We ran PET-OMat-S (machine-learned potential) on YPd2Si2 [I4/mmm] and found that its volume is 17.2 Å^3/atom.
When titanium niobium carbide (Ti3Nb3C4) [P-3m1] (at a pressure of 2.5 GPa) is calculated with r2SCAN, the density of states within about 0.2 eV of the Fermi energy is 0.423 states/eV per atom.
We ran PBE on barium zirconium tin oxide (Ba3ZrSn2O9) [P-3m1] and found that its volume is 14.7 Å^3/atom.
When hafnium tin oxide (HfSnO4) [Cmmm] is calculated with GW (G0W0 from PBE), the theoretical E_gap is 3.69 eV.
We ran PET-OMat-S (machine-learned potential) on intermetallic NiAl [Pm-3m] (using the PdAl cell parameters) and found that its incompressibility is 61 GPa. Experiment gives unstrained NiAl (Pm-3m) a bulk modulus of 158 GPa.
We ran PW91 on HgIn2As2Br2 [C2] (+1.12% shear strain between [001] and [010]) and found that its harmonic mean of the directional hole effective masses is 0.643 m₀, its strain energy E_s is 0.154 meV per atom and its shear stress τ is 0.132 GPa.
We ran rVV10 on Zn5Ge3O8 [Cm] (using the Sn5Ge3O8 cell parameters) and found that its mean nearest-neighbour distance is 2.032 Å and its mean Zn-site bond distance (CN = 4) is 2.017 Å.
When ZnSnO2 [Pm] (at 4 GPa) is calculated with r2SCAN, the maximum distance from Sn to its first-shell neighbors is 2.271 Å and the ΔV/V_0 is -7.444 %.
We ran PBE on yttrium scandium indium nitride (Y2ScInN4) [I-4m2] (remark: doubtful) and found that its ε_∞ (isotropic average) is 10.16.
We ran LDA on In4Ga2P3As3 [Cm] and found that its theoretical minimum direct band gap is 0.153 eV.
We ran PBE on Sc2GaN3 [P63/mmc] and found that its volume is 12.9 Å^3/atom.
We ran PBE on lead tin titanium oxide (Pb2SnTiO6) [R3m] and found that its lowest Γ-point phonon frequency excluding acoustic modes (imaginary reported as negative) is -90.67 cm-1, its ε_∞ (isotropic average) is 6.638, its long-wavelength refractive index n_∞ averaged over polarisation directions is 2.576 and its extraordinary minus ordinary refractive index is -0.041.
We ran LDA on titanium tantalum aluminum carbide (Ti3Ta3Al2C4) [P-3m1] and found that its density of states within about 0.4 eV of the Fermi energy is 0.325 states/eV per atom.
When a sheet of tungsten telluride (WTe2) (isotropic in-plane strain of +2%) is calculated with PET-OMAD-S (machine-learned potential), the strain energy E_s is 8.228 meV per atom and the mean in-plane 2D stress (positive = tensile) is 1.822 N/m.
When intermetallic VReIrPt [Pmm2] (-4.5% biaxial strain in (001), no Poisson relaxation) is calculated with PBE, the density of states within about 0.2 eV of the Fermi energy is 0.537 states/eV per atom, the mean carrier speed at the Fermi energy is 4.679 10⁵ m/s, the strain energy E_s is 162.2 meV per atom and the average in-plane stress (tensile positive) is -44.87 GPa.
When B2 ZrPt is calculated with LDA, the density of states within about 0.2 eV of the Fermi energy is 0.985 states/eV per atom and the mean carrier speed at the Fermi energy is 5.772 10⁵ m/s.